Computed values

At the DFT-r2SCAN level, K<sub>3</sub>GeO<sub>3</sub>NH<sub>2</sub> (P-1, #2) (remark: no self-trapped carrier was found) shows a self-trapping energy E<sub>ST</sub> for electrons of 0.00 eV.
At the DFT-HSE06 level, BaV8O16 (P-1) shows a mean atomic volume of 11.6 Å³ per atom.
According to DFT-r2SCAN, Mn<sub>6</sub>TiGe<sub>6</sub> (P6/mmm, #191) has a net magnetic moment μ of 1.00 μ_B/atom.
At the r2SCAN+rVV10 level, the (21-30) surface plane of Al<sub>5</sub>Sr (P6/mmm, #191) shows a work function Φ of 3.62 eV.
At the DFT-r2SCAN level, TiZr<sub>48</sub>Si<sub>15</sub> (P1, #1) shows a mean atomic volume of 20.8 Å³ per atom.
According to DFT-r2SCAN, SnPdDy (Pnma, #62) (remark: 4f moments left out) has a net magnetic moment μ of 0.00 μ_B/atom.
At the the study of a defect (r2SCAN, against HSE06's band edges) level, chromium substituting for silicon (Cr<sub>Si</sub>) in ZnCdSi<sub>2</sub>P<sub>4</sub> (I-4, #82) shows an energy of formation of the defect with the Fermi energy at the gap centre, in the growth limit that favours it of 1.29 eV and a defect formation energy at mid-gap on the lowest-energy site under the most favorable growth conditions of 1.29 eV.
At the BEEF-vdW, on RPBE's structures level, the (0 0 1) surface plane of InVTi<sub>2</sub> (P4/mmm, #123) shows an adsorption energy ΔE_H calculated with the BEEF-vdW functional of -0.82 eV.
At the DFT-r2SCAN level, CdMg<sub>2</sub>S<sub>3</sub> (Fdd2, #43) shows a net magnetic moment μ of 0.00 μ_B/atom.
At the r2SCAN+U level, the (10-11) surface plane of MnAs<sub>2</sub>O<sub>6</sub> (P-31m, #162) shows a surface energy σ of 0.96 J/m2.
According to DFT-r2SCAN, Mn3Co4Ge6 (Cmm2) has a ρ of 8.05 g/cm^3, an energy relative to competing phases of 116 meV per atom, a cohesive energy per atom of 4.06 eV/atom and an electronic density of states at the Fermi level N(E<sub>F</sub>) of 0.28 per eV per atom.
At the DFT-r2SCAN level, the (111) surface of CeRuB2 (Pnma) shows a work function Φ of 3.27 eV.
According to DFT-r2SCAN, RuTi<sub>15</sub>Pb<sub>16</sub>O<sub>48</sub> (I4mm, #107) (remark: the magnetic order is undecided) has a net magnetic moment μ of 0.03 μ_B/atom.
According to DFT-r2SCAN, MnFeGa2 (I4/mmm) has a largest site-resolved magnetic moment of 3.43 Bohr magnetons, a μ_0M_s of 0.00 T, a modulus of the electron spin polarization P(E<sub>F</sub>) of 0.00 % and an energy advantage of parallel spin alignment over the best alternative arrangement of -38 meV per magnetic atom.
According to r2SCAN+rVV10, the (1 0 1) surface plane of strontium bromoiodide (SrIBr) (Pnma, #62) has a surface energy σ of 0.38 J/m2.
According to DFT-r2SCAN, the (0 1 3) surface plane of In<sub>3</sub>AsS<sub>2</sub> (Immm, #71) has a surface energy σ of 0.23 J/m2.
According to DFT-r2SCAN, Ti<sub>2</sub>ZrSc<sub>2</sub>N<sub>6</sub> (Cmcm, #63) has a mean atomic volume of 10.8 Å³ per atom.
At the DFT-r2SCAN level, Sc2Ir6B (Fm-3m) shows a G of 143 GPa and a Young modulus of 363 GPa.
At the DFT-r2SCAN level, an isolated Sn solute atom in Ir<sub>3</sub>Co (I4/mmm, #139) shows a dissolution energy of tin of 0.37 eV, an enthalpy of solution of Sn at saturation of 0.88 eV and a lattice volume change per dissolved tin atom of 8.1 Å3.
At the DFT-r2SCAN level, the (3 1 1) surface plane of Al<sub>3</sub>Nb<sub>3</sub>C (Fd-3m, #227) shows a surface energy σ of 2.25 J/m2.
At the DFT-r2SCAN level, LiGa(PO4)F (P-1) shows a mean atomic volume of 10.4 Å³ per atom.
According to r2SCAN+rVV10, the (0 1 1) surface plane of AlZnAg<sub>2</sub>F<sub>7</sub> (Imma, #74) (remark: from the mean of two faces 0.5 eV apart) has an electron affinity at the semilocal level of 5.36 eV and a semilocal IP of 7.52 eV.
According to r2SCAN+rVV10, C16 NiZr<sub>2</sub> has a G of 19 GPa and a Young modulus of 53 GPa. When NiZr2 (I4/mcm) is measured, the Young's modulus is 76.82 GPa (polycrystal, film, nanoindentation).
According to DFT-r2SCAN, double perovskite RuGdSr<sub>2</sub>O<sub>6</sub> has a largest site-resolved magnetic moment of 6.82 Bohr magnetons, a μ_0M_s of 0.00 T and an energy advantage of parallel spin alignment over the best alternative arrangement of -36 meV per magnetic atom.